DFT results

SnC in P-6m2 by DFT-PBE → near-Fermi-level density of states (DOS, window half-width ≈ 0.2 eV) 0.484 states/eV per atom, mean Fermi velocity ⟨v_F⟩ 7.852 10⁵ m/s, energy difference ΔE with respect to the P63mc phase 837.2 meV atom⁻¹
CaMnAsBi in I-4m2, using the BaMnAsBi cell parameters by DFT-PBE → net magnetic moment μ 0.00 Bohr magnetons per atom
CuPt-ordered GaAlAs2 in R3m by GW (G0W0 from PBE) → computed lowest direct bandgap 1.680 eV
Sr4BiSb in Cmmm by MACE-MPA-0 (machine-learned potential) → bulk modulus B_0 27 GPa
V7Cr2Ni6 in P2/m by DFT-PBE → cell parameter a 8.831 Å, cell parameter along the b axis 4.556 Å, cell length c 8.934 Å, lattice parameter β (conventional cell) 90.40 deg
Ag2AlGaTe4 in I-4 by DFT-PBE → average volume per atom 31.5 Å³ per atom
SrPbCd4O6 in Cmmm by r2SCAN+rVV10 → directional harmonic mean hole mass ⟨1/m_h*⟩⁻¹ 0.784 mₑ
Pd4GePb in P-6m2 by SevenNet-l3i5 (machine-learned potential) (remark: without LO-TO splitting) → highest phonon wavenumber at q = 0 (without LO–TO splitting) 192 cm⁻¹
Na4Mg2SeS3 in P1 by SevenNet-l3i5 (machine-learned potential) → formation energy per atom -1.12 eV per atom
GeSnCSe in R3m, 2 GPa by DFT-PBE → average volume per atom 19.1 Å³ per atom
NbSe2 in P6_3/mmc by GFN1-xTB (tight binding) → lowest Γ-point phonon frequency excluding acoustic modes (imaginary reported as negative) 14.04 cm⁻¹
gamma′-Fe4C, spin-polarized, FM by DFT-PBE → average volume per atom 10.8 Å³ per atom
ordered Sn0.25Ge0.75O2 in P2, uniaxial [001] strain of +2%, laterally clamped by DFT (r2SCAN) → electron band mass 0.21 mₑ
ordered Cd0.5Zn0.5O in Pmn2_1, Pm atomic arrangement with 50% mixed pairs by DFT-PBE (remark: doubtful: it includes the strain energy of another functional's geometry) → energy difference ΔE with respect to the P3m1 ordered configuration -26.54 meV atom⁻¹
ordered GeSe0.5Te0.5 in R-3m, 1.5 GPa by DFT-PBEsol → average volume per atom 22.9 Å³ per atom
L10 PtFe in P4/mmm by MACE-MPA-0 (machine-learned potential) (remark: not the ground state) → average volume per atom 14.1 Å³ per atom; vs measured: volume 13.70 Å³/atom (diffraction)
Ga5AlAs5Bi in P3m1 by MACE-MPA-0 (machine-learned potential) → Hill shear modulus 25.40 GPa, polycrystalline Young's modulus (Hill) 66.43 GPa, elastic stiffness constant C11 92.29 GPa, elastic stiffness constant C12 44.53 GPa, elastic stiffness constant C13 32.77 GPa, elastic stiffness constant C33 114.0 GPa
HfNb2VO8 in Cmmm by DFT-PBEsol → formation energy per atom -2.82 eV per atom
Al2Nb in Fddd by DFT-PBE → near-Fermi-level density of states (DOS, window half-width ≈ 0.4 eV) 0.558 states/eV per atom
CaFe2S4 in I4_1/amd, 6 GPa by DFT-PBE → maximum atom-resolved spin moment 1.056 μB
MoWO5 in Amm2 by DFT (LDA) → near-Fermi-level density of states (DOS, window half-width ≈ 0.2 eV) 0.315 states/eV per atom
Mg2Cd3Hg3Se8 in P222 by vdW-DF-cx → average volume per atom 28.6 Å³ per atom
LaCrGa4 in Pmma by DFT-PBE → maximum atom-resolved spin moment 2.220 μB
SrLuCuS3 in Cmcm by MACE-MPA-0 (machine-learned potential) → formation energy per atom -1.69 eV per atom